According to PBE+D3(BJ), Ca₈P₂SbAsI₄ in No. 2 has a cell volume per atom of 30 Å3/atom.
At the PBEsol level, the (110) ordered Sc₀.₈Al₀.₂N surface in No. 87 (19.6 Å film) shows a surface energy of 2.2 J/m^2.
At the HSEsol level, β-Si₃N₄ shows a calculated band gap Eg of 5.7 eV. Measurements on Si3N4 (amorphous) find a band gap of 5.0 eV (298 K).
At the PET-MAD-S 1.6+D3(BJ) (machine-learned potential) level, the (110) ordered Sc₀.₆Al₀.₄N surface in No. 139 (8.7 Å film) shows a surface energy of 1.5 J/m^2.
At the PBE level, the (11-20) surface of GaAlP2 in R3m (7.8 Å film) shows an ionization energy of 5.6 eV.
At the LDA level, the (112̄0) ordered Ge₀.₇₅Si₀.₂₅ surface in No. 156 (5.9 Å film, hydrogen-capped) shows an ionization energy of 4.8 eV.
At the PBEsol level, VZn3 in Pm-3m shows a unit-cell edge length a of 3.765 Å. In experiments on it, a = 3.848 Å (diffraction).
According to SCAN, HfGeSn4N8 in Pm (remark: doubtful) has a harmonic average of the effective mass of holes over crystal directions of 1.637 m0.
At the PET-MAD-S 1.6 (machine-learned potential) level, ZnPbS₂ in No. 160 shows a VRH shear modulus G of 19.20 GPa, an E_Hill of 50.23 GPa, an elastic stiffness c11 of 83.19 GPa, an elastic stiffness c12 of 37.36 GPa, an elastic stiffness c13 of 19.13 GPa and an elastic stiffness c33 of 77.28 GPa.
At the LDA (VWN) level, a freestanding sheet of WSSe in No. 164 (3 layers) (remark: doubtful: it includes the strain energy of another functional's geometry) shows a cleaving energy of 0.2 J/m^2.
At the LDA level, Cu₂AgNi in No. 164 (remark: doubtful: it includes the strain energy of another functional's geometry) shows a heat of formation of 0.2 eV per atom.
At the HSE06@PBE level, the (010) ordered Ga₀.₇₅In₀.₂₅N surface in No. 8 (8.3 Å film) shows a calculated min. direct gap of 2.102 eV. In experiments on Ga0.75In0.25N (alloy, P63mc), the band gap is 2.55 eV (film, 105 nm, 295 K, optical transmission).
According to LDA, a film, in (112̄0) orientation, of BaSi₂ (about 10 Å thick, with La for the outermost Ba) has a work function Φ of 4.1 eV.
According to PBE, the (100) surface of SiO2 in P21 (13.1 Å film) has an EA of 4.8 eV. As measured, SiO2 (amorphous) has an electron affinity of 0.9 eV (300 K, approximate).
At the SevenNet-0 (machine-learned potential) level, a platinum-for-iridium substitution (Pt_Ir) in A15 IrTi₃ (1 in 8) shows a substitution energy of 0.0 eV.
At the PBE level, a (10-11) film of Ni3S2 (about 8 Å thick, with Cr for the outermost Ni) shows a D(E) averaged from about 0.2 eV below to about 0.2 eV above EF of 0.588 states/eV per atom, a spin polarization around the Fermi energy of 10.73 % and a maximum local spin moment of 3.170 μB.